DFT results

Task: estimate the r2SCAN+rVV10 result for Mg<sub>3</sub>Ga<sub>2</sub>O<sub>6</sub> in R3m, rhombohedral (-0.8% biaxial strain in the (0001) plane).
Answer: theoretical min. direct gap 3.405 eV

Q: What does r2SCAN give for Ba<sub>3</sub>SrZnCd in Amm2, orthorhombic?
A: The mean Sr–neighbor distance (9 nearest neighbors) is 3.835 Å.

Q: What does HSE06+D3(BJ) give for C<sub>2</sub>HgN<sub>2</sub> in I-42d, tetragonal (at 1.5 GPa) (remark: without LO-TO splitting)?
A: The highest optical phonon frequency at Γ is 2327 cm-1.
As measured, C2HgN2 (I-42d) at ambient pressure has a highest zone-centre phonon of 2194 cm⁻¹ (infrared spectroscopy).

Q: What does HSE06 give for Cs<sub>2</sub>KCdF<sub>6</sub> in C2/m, monoclinic?
A: The average volume per atom is 21 A^3/atom.

Q: What does MACE-MPA-0 (machine-learned potential) give for nickel monotelluride in R3m, rhombohedral (remark: without LO-TO splitting)?
A: The highest optical phonon frequency at Γ is 195 cm-1.

Q: What does PBEsol give for Ti<sub>2</sub>Ge in I4/mmm, tetragonal?
A: The room-temperature resistivity is 46 uOhm cm.

Task: estimate the PBEsol result for Cd<sub>2</sub>Zn<sub>2</sub>SeS<sub>3</sub> in C2, monoclinic.
Answer: lowest optical phonon frequency at Γ (imaginary shown as negative) 58.86 cm-1

Q: What does r2SCANh give for Mg<sub>3</sub>ZnO<sub>4</sub> in Pm-3m, cubic (-4.5% uniaxial strain along [111])?
A: The theoretical bandgap is 4.1 eV.